When orthorhombic Ti2VCrBC3 (Cmcm) is calculated with DFT (r2SCAN), the mean atomic volume is 9.4 Å3/atom.

We ran HSE06 with spin-orbit coupling on Pb6Y2HfSn2Te13 (P-1) and found that its theoretical band gap is 0.88 eV.

When NiGaGe (R-3m) is calculated with DFT (r2SCAN), the enthalpy of formation is -0.26 eV/atom.

When rhombohedral Na15CuMo8O32 (R-3m) is calculated with DFT (r2SCAN), the rigidity modulus is 27 GPa and the Young's modulus E is 72 GPa.

When orthorhombic Ca5Sn2As6 (Pbam) is calculated with hybrid DFT (HSE06), the theoretical direct gap Eg^dir is 0.90 eV.

We ran DFT (r2SCAN) on the (112) orthorhombic Dy2Ru2Sn surface (Immm) (remark: on (112), with the saddle 0.03 eV below the gas) and found that its energy barrier for dissociating gaseous N2 on the surface (r²SCAN) is 0.00 eV.

We ran DFT (r2SCAN) on the (10-10) surface of hexagonal BePo (beryllium polonide) (P63mc) and found that its surface formation energy is 0.31 J/m^2.

We ran DFT (r2SCAN) on the (100) tetragonal LaNiIrAs2 surface (P4/nmm) (nonmagnetic calculation) and found that its WF is 3.90 eV.

When Ca2MgTaO5F (Pc) is calculated with DFT (r2SCAN), the static dielectric constant κ is 14.7.

We ran DFT (r2SCAN) on the (011) monoclinic Sr7Cu16CdSi8Se32 surface (C2) (remark: may be polar) and found that its surface formation energy is 0.35 J/m^2.

When tetragonal DyCu4Al8 (I4/mmm) is calculated with DFT (r2SCAN), the ρ is 5.42 g/cc, the decomposition energy ΔEd (compound minus competing phases) is -7 meV/atom and the electronic density of states at the Fermi level N(EF) is 0.25 per eV per atom.

We ran DFT-PBEsol on Ni3Al2Si (P-3m1) and found that its ρ is 6.29 g/cc, its decomposition energy ΔEd (compound minus competing phases) is 27 meV/atom and its electronic density of states at the Fermi level N(EF) is 0.31 per eV per atom.

We ran r2SCAN+rVV10 on the (0001) rhombohedral Cs2AuH2 surface (R-3m) and found that its surface formation energy is 0.11 J/m^2.

We ran r2SCAN+rVV10 on the (20-1) monoclinic ordered CuAlTe1.5Se0.5 surface (C2) and found that its surface formation energy is 0.58 J/m^2.

When tetragonal KTlGaAlSe4 (P-42c) is calculated with hybrid DFT (HSE06), the theoretical direct gap Eg^dir is 2.31 eV and the ρ is 5.08 g/cc.

We ran hybrid DFT (HSE06) on tetragonal ThUO4 (P4/mmm) and found that its theoretical band gap is 2.79 eV.

We ran an estimate of Ce³⁺'s light (PBEsol ΔSCF and a learned potential's force constants) on hexagonal Cs3Y2I9 (P63/mmc) and found that its predicted Stokes shift ΔS of the Ce³⁺ activator is 0.32 eV and its estimated FWHM of each of the two Ce³⁺ emission bands at 300 K is 216 meV.

When trigonal NiPa2O6 (P321) is calculated with r2SCAN+U, the bulk modulus K is 125 GPa.

When RbSmS2 (R-3m) is calculated with DFT (r2SCAN), the ρ is 4.34 g/cc and the decomposition energy ΔEd (compound minus competing phases) is -183 meV/atom.

We ran DFT (r2SCAN) on hexagonal MgNb12InSi4C6 (P-6) and found that its net magnetic moment μ is 0.00 μB per atom.

When monoclinic Y2AlIrW2O12 (P21) is calculated with DFT (r2SCAN), the bulk modulus K is 187 GPa.

When La3Cr2N6 (I4/mmm) is calculated with DFT (r2SCAN), the enthalpy of formation is -1.19 eV/atom.

When orthorhombic ZnBe2S3 (Cmc21) is calculated with DFT (r2SCAN), the ρ is 3.11 g/cc, the decomposition energy ΔEd (compound minus competing phases) is 14 meV/atom and the atomisation energy per atom is 4.12 eV/atom.

When NbReO6 (P-421m) is calculated with r2SCAN+rVV10, the rigidity modulus is 49 GPa and the Young's modulus E is 120 GPa.

When tetragonal ordered In0.75Ga0.25N (I-42m) is calculated with the study of doping limits (r2SCAN+rVV10, against HSE06's band edges), the E_pin(p-type) − E_VBM is 0.09 eV and the n-type doping limit (E_CBM − EF) is -2.65 eV.

When Pr2HfS5 (Pnma) is calculated with DFT (r2SCAN), the ρ is 5.93 g/cc and the decomposition energy ΔEd (compound minus competing phases) is -28 meV/atom.

When cubic Ru2MnSn (Fm-3m) is calculated with DFT (r2SCAN), the ρ is 10.44 g/cc, the decomposition energy ΔEd (compound minus competing phases) is -96 meV/atom, the atomisation energy per atom is 4.99 eV/atom and the electronic density of states at the Fermi level N(EF) is 0.61 per eV per atom.

When Ag2ZnSnTe3S (Cm) is calculated with r2SCAN+rVV10, the rigidity modulus is 15 GPa and the Young's modulus E is 41 GPa.

We ran DFT (r2SCAN) on the (101) monoclinic Mg2CdTe3 surface (Cc) and found that its surface formation energy is 0.35 J/m^2.

When Cs2Ba2TiNb2O10 (Cmcm) (temperature: 300) is calculated with Boltzmann equation in r2SCAN, the κl,avg (300 K, phonon BTE, r2SCAN) is 2.85 W/(m K), the 300 K lattice thermal conductivity (LTC) in the lowest-κ direction from r2SCAN Boltzmann transport calculations is 0.98 W/(m K), the κL anisotropy (max/min) at 300 K from the r²SCAN phonon BTE is 3.92, the average relative linewidth ⟨Γ/ω⟩ at 300 K from the r2SCAN phonon Boltzmann equation is 2.68 % and the proportion of κL due to wave-like phonon tunnelling at 300 K (Boltzmann equation, r2SCAN) is 11.59 %.

We ran r2SCAN+rVV10 on the (113) tetragonal CsSnTe2 surface (P4/nmm) (remark: perhaps lowered by a distortion) and found that its surface formation energy is 0.18 J/m^2.

When orthorhombic CaCu2O4 (Ccce) is calculated with DFT-PBEsol, the net magnetic moment μ is 0.00 μB per atom.